| crystal | symmetry | method | remark | ΔE$_f$ [eV/atom] | expt. |
|---|---|---|---|---|---|
| Ag$_2$AuSn | Fm-3m | DFT (LDA) | - | 0.0 | - |
| BaH2 | Pnma | PBE+D3(BJ) | doubtful: it includes the strain energy of another functional's geometry | -0.6 | formation enthalpy = -178.7 kJ/mol (single crystal, 298 K) |
| GaBN$_2$ | P3m1 | MACE-MPA-0 (machine-learned potential) | - | -0.4 | - |
| NbWTe4 | Cm | SCAN | doubtful: it includes the strain energy of another functional's geometry | -0.2 | - |
| ScGaAl$_2$N$_4$ | P4mm | DFT-PBEsol | doubtful: it includes the strain energy of another functional's geometry | -1.2 | - |
| Na$_4$CdTl$_3$ | P-4m2 | PET-OMAD-S (machine-learned potential) | - | -0.1 | - |
| Co$_2$NI | P3m1 | DFT-r2SCAN | doubtful: it includes the strain energy of another functional's geometry | 0.4 | - |
| Ag$_2$ZnHgAs$_2$S$_6$ | P1 | rVV10 | doubtful: it includes the strain energy of another functional's geometry | -0.3 | - |
| ordered In$_{0.5}$Ga$_{0.5}$Sb | Ima2 | DFT-PBE | - | -0.1 | - |
| IrPdSi$_2$ | Pmc2$_1$ | rSCAN | doubtful: it includes the strain energy of another functional's geometry | -0.6 | - |
| Al$_3$Ta$_3$N$_8$ | P-6 | SevenNet-l3i5 (machine-learned potential) | - | -1.1 | - |
| Mg4CdPdAs4 | Pm | MACE-MPA-0 (machine-learned potential) | - | -0.4 | - |
| TiSb (titanium monoantimonide) | Fm-3m | DFT-PBE | - | -0.3 | TiSb (P63/mmc): formation enthalpy = -127 kJ/mol (give or take 0.025, at 298 K, by direct synthesis calorimetry) |
| TaRuN$_2$ | P-6 | PW91 | doubtful: it includes the strain energy of another functional's geometry | -0.3 | - |
| Sc$_2$InAlO$_6$ | P-6m2 | SevenNet-l3i5 (machine-learned potential) | - | -2.8 | - |
| WMoGeSi$_3$ | Amm2 | MACE-MPA-0 (machine-learned potential) | - | -0.3 | - |